Computed values

Calculations on tetragonal Ba3YZn4 (space group P4/mmm, tetragonal) with r²SCAN yield a volume of 30.4 Å³/atom.

Calculations on tetragonal CaPdZnGe2 (space group I-4m2, tetragonal) with r²SCAN yield a volume of 18.6 Å³/atom.

Calculations on NdS (space group Fm-3m) with r²SCAN yield a volume of 23.8 Å³/atom. In experiments on NdS (Fm-3m), the volume is 23.16 Å³/atom (diffraction).

Calculations on orthorhombic SrAgScTe3 (space group Cmcm, orthorhombic) with r2SCAN+rVV10 yield a volume of 28.8 Å³/atom.

Calculations on tetragonal YAu2ZnGa (space group I-4m2, tetragonal) with r²SCAN yield a volume of 19.5 Å³/atom.

Calculations on tetragonal Y4Pt3Ga16 (space group P4/mmm, tetragonal) with r²SCAN yield a volume of 18.2 Å³/atom.

Calculations on FeNi2 (space group C2/m) with r²SCAN yield a volume of 11.0 Å³/atom.

With r²SCAN, we obtain for monoclinic HfNi3P2 (space group C2/m, monoclinic) a volume of 12.4 Å³/atom.

With r²SCAN, we obtain for tetragonal RbLiMgS2 (space group I-4m2, tetragonal) a volume of 23.4 Å³/atom.

With r²SCAN, we obtain for tetragonal Ti2Ni2Zn (space group P4/mbm, tetragonal) a volume of 13.6 Å³/atom.

Calculations on orthorhombic V6CrCo (space group Cmmm, orthorhombic) with r²SCAN yield a volume of 12.4 Å³/atom.

Calculations on triclinic C42H18F8O4 (space group P-1, triclinic) with r2SCAN+rVV10 yield a volume of 10.0 Å³/atom.

Calculations on SrAgBeF5 (space group Cmcm) with r²SCAN yield a volume of 15.4 Å³/atom.

With r2SCAN+rVV10, we obtain for monoclinic CaGa2Cl8 (space group C2/c, monoclinic) a volume of 27.1 Å³/atom.

Calculations on rhombohedral HfZr3V8 (space group R3m, rhombohedral) with r²SCAN yield a volume of 17.0 Å³/atom.

With r²SCAN, we obtain for monoclinic Ni4ZnAl (space group C2/m, monoclinic) a volume of 11.2 Å³/atom.

Calculations on cubic YScAl4 (space group F-43m, cubic) with r²SCAN yield a volume of 19.1 Å³/atom.

Calculations on NaCl-type DyBi with r2SCAN+rVV10 yield a volume of 30.7 Å³/atom.

Calculations on orthorhombic BaAgIn (space group Pnma, orthorhombic) with r²SCAN yield a volume of 29.8 Å³/atom.

With r²SCAN, we obtain for Ba5Sn3 (space group I4/mcm) a volume of 44.2 Å³/atom. In the lab, it shows a volume of 42.66 Å³/atom (diffraction).

With r²SCAN, we obtain for tetragonal TaNiAu2 (space group P4mm, tetragonal) a volume of 15.7 Å³/atom.

With r²SCAN, we obtain for trigonal Eu2O2S (space group P-3m1, trigonal) a volume of 17.6 Å³/atom.

With r²SCAN, we obtain for monoclinic Ag5TeO6 (space group C2/m, monoclinic) a volume of 13.6 Å³/atom.

With r²SCAN, we obtain for monoclinic Cu2Ag2AuZn2 (space group C2/m, monoclinic) a volume of 14.7 Å³/atom.

With r²SCAN, we obtain for NaLi3SiO4 (space group I41/a) a volume of 10.1 Å³/atom. As measured, it has a volume of 10.20 Å³/atom (293 K, diffraction).

Calculations on orthorhombic CsN3O4 (space group Pca2_1, orthorhombic) with r²SCAN yield a volume of 16.4 Å³/atom.

Calculations on cubic TiNbMoMn (space group F-43m, cubic) with r²SCAN yield a volume of 15.7 Å³/atom.

With r2SCAN+rVV10, we obtain for monoclinic Tl2PmTbS4 (space group P2/m, monoclinic) a volume of 26.6 Å³/atom.

Calculations on orthorhombic Gd3TaO7 (space group Pnma, orthorhombic) with r²SCAN yield a volume of 13.7 Å³/atom.

Calculations on orthorhombic RbYSnS3 (space group Pnma, orthorhombic) with r2SCAN+rVV10 yield a volume of 29.7 Å³/atom.

With r²SCAN, we obtain for monoclinic PbUSiO6·H2O (space group P2_1/c, monoclinic) a volume of 12.6 Å³/atom.

With r²SCAN, we obtain for orthorhombic RhZn5 (space group Immm, orthorhombic) a volume of 13.6 Å³/atom.